Simulation summary

- B2 AuMg (Pm-3m, cubic), under biaxial strain of +0.75% in the (001) plane: HSE12+SOC average DOS within approximately ±0.2 eV of the Fermi level 0.240 states/eV per atom, mean Fermi speed 15.40 10⁵ m/s
- ordered Ta₃Te₁.₅S₀.₅ (Amm2, orthorhombic), -3% uniaxial deformation along [010], cell otherwise fixed: rVV10 average DOS within approximately ±0.2 eV of the Fermi level 0.630 states/eV per atom, stress along the uniaxial loading direction (positive for tension) -6.824 GPa
- Al₂IrTi₂ (P-1, triclinic): DFT (r2SCAN) average DOS within approximately ±0.4 eV of the Fermi level 0.700 states/eV per atom, ω_max(Γ) of the simulation cell 378.8 1/cm
- BaAg2ZnSn (Imm2): hybrid DFT (HSE06) (remark: doubtful: it includes the strain energy of another functional's geometry) formation energy -0.31 eV atom⁻¹
- Ba₂CdO₆Te (Fm-3m, cubic): DFT (r2SCAN) formation energy -2.22 eV atom⁻¹
- ordered Ga₀.₂₅Al₀.₇₅N (C2/m, monoclinic): DFT (PBEsol) atomic volume 8.6 A^3/atom
- AuPd₂Zn₃ (P4/mmm, tetragonal), under biaxial strain of +1% in the (001) plane: LDA (VWN) average DOS within approximately ±0.2 eV of the Fermi level 0.323 states/eV per atom
- MgO₈S₂Sr (P-3m1, trigonal): MS-B86bl (remark: doubtful) harmonic mean of the directional hole effective masses 2.531 m0
- GeMo (P2₁3, cubic): hybrid DFT (HSE06) lowest optical-branch frequency at the BZ center (negative for an imaginary mode) 94.14 1/cm
- cesium dichlorobromide (CsBrCl₂) (R-3m, rhombohedral): DFT (LDA) bulk modulus B 20 GPa
- ordered In₀.₅Al₀.₅P₀.₅Sb₀.₅ (Pmm2, orthorhombic), fixed InGaPSb cell: hybrid DFT (HSE06) lowest optical-branch frequency at the BZ center (negative for an imaginary mode) 37.79 1/cm
- delafossite copper aluminum oxide (R-3m, rhombohedral): DD-RSH-CAM calculated band gap Eg 4.25 eV
- CaLa₂Mg (P4/mmm, tetragonal): DFT (PBEsol) formation energy 0.01 eV atom⁻¹
- PdV (Pm-3m, cubic): HSEsol total magnetic moment per atom 1.48 μB/atom
- β-lead dioxide (P4₂/mnm, tetragonal): r²SCAN+rVV10 atomic volume 14.2 A^3/atom; vs observed: volume 13.88 Å³/atom (diffraction)
- Ca3Al2GaSi2TaO14 (C2): hybrid DFT (HSE06) ρ 4.209 g/cm^3, mean distance to the closest neighbouring atom 1.797 Å, lattice parameter a 13.96 Å, unit cell dimension b 8.076 Å, length of lattice vector c 4.935 Å, β angle of the conventional unit cell 90.34 deg